Simulation summary

Ga2AlN3 (P3m1, no. 156)
functional: PW91
theoretical electronic band gap: 2.5 eV
expt.: Ga2AlN3 (alloy, P63mc): band gap = 4.09 eV (film, photoluminescence peak)

calcite-type AlBO3
functional: RPBE
theoretical electronic band gap: 6.0 eV